Computed values

PdY (space group Pm$\bar{3}$m), (211) surface plane by r2SCAN meta-GGA => γ$_{surf}$ 1.18 J m⁻²
Zn$_{2}$Pd$_{2}$Ba (space group I4/mmm), (110) surface plane by r2SCAN meta-GGA => workfunction 3.32 eV
silver chromium diselenide (AgCrSe$_{2}$) (space group R3m) by r2SCAN meta-GGA => crystallographic density D$_{x}$ 6.23 g/cc, decomposition energy ΔE$_{d}$ (compound minus competing phases) -10 meV per atom, cohesive energy E$_{c}$ 3.43 eV per atom
AlLaBaO$_{4}$ (space group P2$_{1}$2$_{1}$2$_{1}$), (011) surface plane by r²SCAN+rVV10 (remark: edges about 0.7 eV deeper on a face of like energy) => CBM depth below vacuum (semi-local functional) 0.02 eV, ionization potential (semilocal DFT) 5.05 eV
scandium trialuminide (ScAl$_{3}$) (space group P6$_{3}$/mmc) by r2SCAN meta-GGA => B$_{0}$ 89 GPa [observed: ScAl3 (L12 ordered cubic, Pm-3m): bulk modulus 91.5 GPa (298 K)]
VMg$_{2}$O$_{4}$Cl (space group Pbcm) by r2SCAN meta-GGA => crystallographic density D$_{x}$ 2.79 g/cc, decomposition energy ΔE$_{d}$ (compound minus competing phases) 46 meV per atom, cohesive energy E$_{c}$ 5.26 eV per atom
Al$_{11}$Ag$_{12}$SbSe$_{12}$S$_{12}$ (space group P1) by r²SCANh => mean atomic volume 23.2 A^3/atom
NiSc$_{2}$Si$_{3}$ (space group P6/mmm) by r2SCAN meta-GGA => shear modulus G 75 GPa, E-modulus 185 GPa
Zn$_{3}$Ca$_{5}$ (space group I4/mcm) by r2SCAN meta-GGA => E$_{form}$ -0.19 eV per atom
Al$_{2}$Hf$_{4}$CN (space group P$\bar{3}$m1), (10$\bar{1}$0) surface plane by r2SCAN meta-GGA => workfunction 3.85 eV
ZnMgSeS (space group Pna2$_{1}$) by r²SCAN+rVV10 => B$_{0}$ 64 GPa
CrHfB$_{4}$ (space group Pbam) by r2SCAN meta-GGA => B$_{0}$ 258 GPa
VTbO$_{3}$ (space group Pnma) by r²SCAN+U => B$_{0}$ 200 GPa
rucklidgeite (Bi$_{2}$PbTe$_{4}$) by the RPA on parting layers (on PBEsol's orbitals, with r²SCAN+rVV10's spacing and relaxation) => exfoliation energy per unit area at the RPA level 16.9 meV/Å²
GdNi3AlB (space group P6/mmm) by r2SCAN meta-GGA => theoretical band gap 0.00 eV
Rh$_{15}$NiMn$_{16}$Si$_{16}$ (space group Cm) by r2SCAN meta-GGA => net magnetization 1.27 μ_B/atom
Gd2FeNi (space group P63/mmc) by r2SCAN meta-GGA => E$_{form}$ -0.10 eV per atom
ZnErAsO (space group P4/nmm), (102) surface plane by r2SCAN meta-GGA => γ$_{surf}$ 0.76 J m⁻²
Pb2V2O7 (space group P21/c) by r²SCAN+U => shear modulus G 20 GPa, E-modulus 53 GPa
PtHf$_{15}$C$_{8}$N$_{8}$ (space group P1) by DFT (PBEsol) => crystallographic density D$_{x}$ 13.36 g/cc, decomposition energy ΔE$_{d}$ (compound minus competing phases) 127 meV per atom, D(E$_{F}$) 0.18 per eV per atom
TaMg$_{2}$N$_{3}$ (space group Cmc2$_{1}$) by HSE06 with spin-orbit coupling where it matters, over all directions => average electron effective mass 0.95 m_0
CrLa$_{31}$ (space group Pm$\bar{3}$m) by DFT (PBEsol) => maximum local magnetic moment 3.91 μ_B, J$_{s}$ 0.00 T, spin polarization ratio at the Fermi energy (absolute value) 0.00 %, energy change from FM to the most stable non-FM ordering -4 meV per magnetic atom
Sc5Ni4Si6 (space group Immm), interstitial H by r2SCAN meta-GGA => binding energy of a single interstitial H atom -0.02 eV, volume occupied by a single inserted H atom 0.7 Å3, change in total magnetic moment of the cell on adding one H atom 0.00 μ_B
Al$_{5}$Cu$_{2}$Y (space group Immm) by r2SCAN meta-GGA => shear modulus G 67 GPa, E-modulus 164 GPa